Calculated properties

According to r²SCAN, W5ReSi12 [Cmme] has a volume per atom of 13.3 Å³/atom.
At the r²SCAN level, BaSrTiO4 [Pnma] shows a rigidity modulus of 66 GPa and an E-modulus of 168 GPa.
According to r²SCAN, ScMnSi [Pnma] has a mean energy for a set of vacant lattice sites of 2.10 eV.
According to r²SCAN, an interstitial helium atom in delafossite CuScO2 [R-3m] has an E_bind (single He interstitial) of -0.95 eV, a change in cell volume induced by one extra helium atom of 0.9 Å³ and a net cell magnetic moment change ΔM for one added He atom of 0.00 μB.
According to HSE, InGaF6 [R-3] has a computed minimum direct band gap of 7.13 eV.
At the GGA-PBEsol level, Sn4SbTe2 [R-3m] shows a crystal density of 6.40 g/cm³, a formation energy with respect to competing phases of 42 meV per atom and an electronic DOS g(E_F) of 0.35 per eV per atom.
At the r²SCAN+U level, MnFe2Sb2(PO4)6 [R-3] shows a formation energy of -2.21 eV atom⁻¹.
According to r²SCAN+rVV10, KYHgTe3 [Cmcm] has a volume per atom of 33.5 Å³/atom.
At the GGA-PBEsol level, Cs2Ir2Cu4P5 [I4/mmm] shows a formation energy of -0.37 eV atom⁻¹.
At the r²SCAN+rVV10 level, Hf8Ge8Sb8H [Pmm2] (no spin) shows a formation energy of -0.52 eV atom⁻¹.
At the r²SCAN level, a (110)-oriented Ba3Ta5O15 surface [P4/mbm] shows a surface energy γ of 1.18 J/m².
According to r²SCAN, La3HfN4 [P2/c] has a formation energy of -1.61 eV atom⁻¹.
According to r²SCAN, the (10-10) surface of Hf5Ge3 [P63/mcm] has a work function of 4.39 eV.
At the r²SCAN level, Zr2TaSi2 [Immm] shows a crystal density of 7.75 g/cm³, a formation energy with respect to competing phases of 139 meV per atom, a crystal binding energy relative to isolated atoms of 6.48 eV atom⁻¹ and an electronic DOS g(E_F) of 0.69 per eV per atom.
According to r²SCAN, Mn3MoN4 [P-43m] has a net magnetization of 0.00 μB per atom.
According to r²SCAN, NiGa2Se4 [P-3m1] has a rigidity modulus of 18 GPa and an E-modulus of 44 GPa.
At the evGW0 level, gahnite (ZnAl2O4) shows a computed band gap of 7.58 eV.
At the r²SCAN level, a (112)-oriented double perovskite Ca2GaNbO6 surface shows a surface energy γ of 1.37 J/m².
At the r²SCAN level, a neutral oxygen-site vacancy in Ag15Cd4O20 [R3c] (μ_O at the O-rich limit) shows a defect formation energy of 0.56 eV.
At the r²SCAN level, ThRu2Si2 [Fddd] shows a net magnetization of 0.00 μB per atom.
According to r²SCAN, Sr2CdS2F2 [P4_2/nmc] has a rigidity modulus of 32 GPa and an E-modulus of 81 GPa.
At the r²SCAN level, Y2Ni9B [P6/mmm] shows a volume per atom of 12.7 Å³/atom.
According to r²SCAN, a (100)-oriented CsGaOF2 surface [Pbcm] has a surface energy γ of 0.24 J/m².
At the r²SCAN level, a (01-12)-oriented BaLa3Sb3 surface [R3c] shows a surface energy γ of 0.70 J/m².
At the r²SCAN level, Hf3OsSi3 [Cmcm] shows a bulk modulus K of 188 GPa.
According to r²SCAN, Hf9N10H2 [P-1] has a crystal density of 12.55 g/cm³, a formation energy with respect to competing phases of 126 meV per atom, a crystal binding energy relative to isolated atoms of 6.85 eV atom⁻¹ and an electronic DOS g(E_F) of 0.24 per eV per atom.
At the r²SCAN level, Ba7Ca8Ni(O2)16 [P1] shows a volume per atom of 14.8 Å³/atom.
At the GGA-PBEsol level, Ti2Fe3Sb [P-3m1] shows a formation energy of -0.36 eV atom⁻¹.
At the DD-r²SCANH with spin-orbit coupling level, Cs2PtI6 [Fm-3m] shows a computed band gap of 1.78 eV. Experiment gives it an optical gap of 1.3 eV (powder, UV-vis-NIR with integrating sphere).
According to r²SCAN+rVV10, a (331)-oriented TbYPt6 surface [Fm-3m] has a surface energy γ of 2.29 J/m².
At the optB86b-vdW level, a (001)-oriented LaGeBi2 surface [Pmma] shows a surface energy γ of 0.25 J/m².
According to r²SCAN+rVV10, a (100)-oriented Cs2GaAsS surface [C2/m] (remark: about 0.8 eV less on a face of like energy) has an ionisation potential from a semi-local functional of 2.56 eV and an electron affinity E_ea calculated with a semilocal XC functional of 0.41 eV.